Calculated properties

At the GGA-PBE level, a sheet of InGaS2 shows a ⟨dNN⟩ of 2.402 Å, a thickness t measured between outermost atomic centres of 4.936 Å, a lattice parameter along the a axis of 6.521 Å and an average nearest-neighbor distance at the 3-coordinate S site of 2.456 Å.
According to GGA-PBEsol, alpha-B in R-3m (-2.4% biaxial strain in the (10-10) plane, other dimensions held) has a ⟨dNN⟩ of 1.694 Å, a smallest first-neighbour distance of boron of 1.630 Å and a maximum first-shell bond length around boron of 1.973 Å.
At the PBE+D3(BJ) level, PbBi6S10 in R-3m shows a mass density of 6.820 g/cc, a ⟨dNN⟩ of 2.796 Å, a lattice parameter along the a axis of 4.029 Å, a length of lattice vector c of 92.56 Å and an average first-shell bond length around the S site of 2.863 Å.
At the RPBE level, O3 Pb1 Sn1 in Amm2 (remark: doubtful: it includes the strain energy of another functional's geometry) shows a formation energy from the elements of -1.20 eV atom⁻¹.
According to DFT-LDA, Al1 In1 N3 Sc1 in P3m1 ([1-100] axis strained by -4.5%, remaining dimensions unchanged) has a ⟨dNN⟩ of 2.086 Å, a smallest first-neighbour distance of nitrogen of 2.007 Å and a maximum first-shell bond length around nitrogen of 2.270 Å.
According to DFT-LDA, C2 Ge1 Sn1 Ta2 in P3m1 ((0001) biaxial strain, ε = -1%) has a volume per atom of 16.2 A^3/atom.
According to GGA-PBE, ordered Si1.5Ge3.5C in Cm has a formation energy from the elements of 0.39 eV atom⁻¹.
At the r²SCAN level, H1 Mn1 O2 in Cmcm shows a formation energy from the elements of -1.66 eV atom⁻¹. In experiments on H1 Mn1 O2 (monoclinic, P21/c), the formation enthalpy is -577 kJ/mol, or -1.5 eV/atom (298 K).
At the GGA-PBE level, FePd2Pt in Pmmm shows an average DOS within approximately ±0.2 eV of the Fermi level of 0.924 states/eV per atom, an average band velocity magnitude at EF of 3.308 10⁵ m/s, a spin polarization near the Fermi level of -32.38 % and a maximum site-projected spin moment of 3.079 μ_B.
According to MACE-MPA-0 (machine-learned potential), Fe1 Pd3 in C2/m has a volume per atom of 14.8 A^3/atom.
At the PET-OMAD-S (machine-learned potential) level, Hf1 S3 Se1 Ti1 in P3m1 (remark: doubtful: it includes the strain energy of another functional's geometry) shows a formation energy from the elements of -1.41 eV atom⁻¹.
At the GGA-PBE level, ordered Hf0.25Zr0.75O2 in Amm2 ((010) biaxial strain, ε = +1%) shows a conduction-band effective mass of 0.83 m₀.
At the optB88-vdW level, C54 TiSi2 in Fddd shows a volume per atom of 14.5 A^3/atom. Experimentally, it has a volume of 14.14 Å³/atom (diffraction).
At the RPBE level, tetragonal perovskite SrRuO3 in I4/mcm shows a net spin moment of 0.38 Bohr magnetons per atom. When SrRuO3 (orthorhombic perovskite, Pnma) is measured, the saturation moment per atom is 0.28 μB.
According to GW (G0W0 from PBE), rutile SnO2 ((001) biaxial strain, ε = +3%) has a calculated lowest direct bandgap of 2.149 eV. Experiment gives SnO2 (P42/mnm) a band gap of 3.5 eV (n-type electrode).
At the GGA-PBE level, D022 TaPd3 in I4/mmm shows a volume per atom of 15.5 A^3/atom. Experimentally, it has a volume of 15.01 Å³/atom (diffraction).